Simulation summary

Compound & Symmetry & System & Theory & Remark & Result & measured \\
\hline
RuRh$_4$Ni$_5$ & P3m1, trigonal & - & DFT (r2SCAN) & doubtful & formation energy 0.10 eV per atom & - \\
orthorhombic tridymite (silica) & C222$_1$, orthorhombic & +1.6% biaxial strain in the (010) plane & non-SCC DFTB (tight binding) & - & volume 14.3 Å³ per atom & unstrained SiO2 (C2221): volume 15.08 Å³/atom (diffraction) \\
CaTiMnP2 & I-4m2 & - & DFT (PBEsol) & - & net magnetic moment 0.36 μB per atom & - \\
Sr$_2$CuO$_2$I & R$\bar{3}$m, rhombohedral & - & DFT (PBEsol) & - & density 4.712 g/cm³; mean distance to the nearest neighbour 2.276 Å; lattice constant a 4.066 Å; lattice constant c 29.38 Å; mean distance from the Cu site to its 2 nearest neighbours 1.794 Å & - \\
NaCu$_2$VS$_4$ & P$\bar{4}$2m, tetragonal & -1.2% uniaxial strain along [110] & DFT (PBEsol) & - & energy relative to the unstrained cell 0.586 meV/atom; uniaxial stress, positive in tension -0.576 GPa & - \\
Hf5Zn3 & P4/mmm & -3% biaxial strain in the (001) plane & MACE-MPA-0 (machine-learned potential) & - & energy relative to the unstrained cell 5.822 meV/atom; mean in-plane stress, positive in tension -1.694 GPa & - \\
Ge$_8$SiC$_7$ & P3m1, trigonal & - & rVV10 & - & density of states within about 0.4 eV of the Fermi level 0.243 states/eV per atom & - \\
Na$_2$CuCl$_3$ & I4/mmm, tetragonal & - & MACE-MPA-0 (machine-learned potential) & - & volume 20.9 Å³ per atom & - \\
BaRu2Ga5 & Immm & - & DFT (PBEsol) & - & density of states within about 0.2 eV of the Fermi level 0.601 states/eV per atom; shear modulus (Hill average) 28.98 GPa; Young's modulus (Hill average) 74.08 GPa; Poisson's ratio (Hill average) 0.278; longitudinal speed of sound in a polycrystal 3.552 km/s; transverse speed of sound in a polycrystal 1.970 km/s & - \\
LiAlSiGeO$_6$ & P2, monoclinic & -0.5% biaxial strain in the (010) plane & DFT (r2SCAN) & - & mean electron effective mass 0.52 electron masses & - \\
VCr$_4$Mo$_2$ & R$\bar{3}$m, rhombohedral & - & MACE-MPA-0 (machine-learned potential) & - & bulk modulus 277 GPa & - \\
MgCd2Hg2Te5 & I-4m2 & -2% uniaxial strain along [001] & r²SCANh & - & calculated smallest direct gap 1.032 eV & - \\
Au$_2$InSn & R$\bar{3}$m, rhombohedral & - & DFT (PBEsol) & - & volume 22.2 Å³ per atom & - \\
TiW$_2$Al$_6$ & C222, orthorhombic & at 9 GPa & vdW-DF & - & density of states within about 0.2 eV of the Fermi level 0.779 states/eV per atom & - \\
WAlO$_4$ & C2/m, monoclinic & +3% biaxial strain in the (100) plane, other dimensions held & hybrid DFT (HSE06) & - & mean distance to the nearest neighbour 1.937 Å; shortest distance from W to its first shell of neighbours 1.926 Å; longest distance from W to its first shell of neighbours 2.061 Å & - \\
Ti$_4$MoGa & P4/mcc, tetragonal & - & MACE-MPA-0 (machine-learned potential) & - & formation energy -0.04 eV per atom & - \\
C$_6$H$_8$B$_2$Te$_4$ & P$\bar{1}$, triclinic & at 1 GPa & HSE06+D3 & - & lattice constant a 4.375 Å; lattice constant b 6.771 Å; lattice constant c 10.96 Å; density 3.275 g/cm³; mean distance to the nearest neighbour 1.394 Å; shortest distance from Te to its first shell of neighbours 1.660 Å & - \\
Au4Cu3Hg & I4/mmm & - & hybrid DFT (HSE06) & - & calculated band gap 0.00 eV & - \\
Ni$_{4}$PdIrGe$_{4}$Si$_{2}$ & I4mm, tetragonal & - & MACE-MPA-0 (machine-learned potential) & - & volume 14.0 Å³ per atom & - \\
C$_{14}$H$_8$N$_2$ & P2$_1$, monoclinic & at 1.5 GPa & TASK & doubtful: this method may have relaxed the cell to another structure than the given one & hole mass (harmonic mean over directions) 2.151 m_e & - \\
FeI$_4$ & I$\bar{4}$2m, tetragonal & - & HSE06+D3(BJ) & doubtful: it relaxed to a cell whose proportions differ from the given one's by over 8% & calculated band gap 0.00 eV & - \\
InAl$_4$N$_4$As & I$\bar{4}$, tetragonal & - & hybrid DFT (HSE06) & - & formation energy -0.88 eV per atom & - \\
CoPdNi$_4$ & C2/m, monoclinic & - & DFT (PBEsol) & - & longitudinal speed of sound in a polycrystal 6.028 km/s; transverse speed of sound in a polycrystal 3.201 km/s; elastic Debye temperature 476.2 K & - \\
epsilon-Fe2N-type ditungsten carbide & - & - & DFT (r2SCAN) & - & lattice constant a 5.235 Å; lattice constant c 4.748 Å; density 16.78 g/cm³; mean distance to the nearest neighbour 2.103 Å; shortest distance from C to its first shell of neighbours 2.099 Å; longest distance from C to its first shell of neighbours 2.119 Å & a = 5.184, c = 4.721 Å (ε-Fe2N type, powder, quenched from 2370-2670 K, neutron diffraction); W2C (close-packed hexagonal, P63/mmc): density 17.2 g/cm³ \\
K$_2$NbCl$_2$Br$_4$ & C2/m, monoclinic & at 0.5 GPa & DFT (r2SCAN) & - & lattice constant a 12.13 Å; lattice constant b 7.364 Å; lattice constant c 7.487 Å; density 3.529 g/cm³; mean distance to the nearest neighbour 2.657 Å; shortest distance from K to its first shell of neighbours 3.216 Å & - \\
NaHg$_2$InS$_4$ & Cm, monoclinic & on the lattice of AgHg2InS4 & DFT (PBEsol) & - & median energy of the optical transitions 4.365 eV & - \\
sulfur dioxide & Aea2, orthorhombic & +2% uniaxial strain along [010] & GLLB-SC & - & mean electron effective mass 3.37 electron masses & - \\
Ti$_5$Al$_2$C$_3$ MAX phase & - & -1% uniaxial strain along [11-20] & DFT (r2SCAN) & - & lattice constant c 48.61 Å; density 4.187 g/cm³; mean distance to the nearest neighbour 2.249 Å; shortest distance from C to its first shell of neighbours 2.062 Å; longest distance from C to its first shell of neighbours 2.196 Å; mean transverse strain 0.180 % & unstrained Ti5Al2C3 (R-3m): a = 3.064, c = 48.23 Å (powder, X-ray diffraction) \\
MnPd$_2$Al & P4/mmm, tetragonal & - & vdW-DF2 & not the ground state; doubtful: it includes the strain energy of another functional's geometry & formation energy -0.43 eV per atom & - \\
Cs$_3$Rb$_2$AuBiSb & R3m, rhombohedral & - & DFT (r2SCAN) & - & volume 44.5 Å³ per atom & - \\
BaLaFeNbO$_6$ & Cm, monoclinic & - & DFT (r2SCAN) & - & formation energy -2.99 eV per atom & - \\
VCrN & P$\bar{3}$1m, trigonal & - & DFT (PBEsol) & - & formation energy -0.82 eV per atom & - \\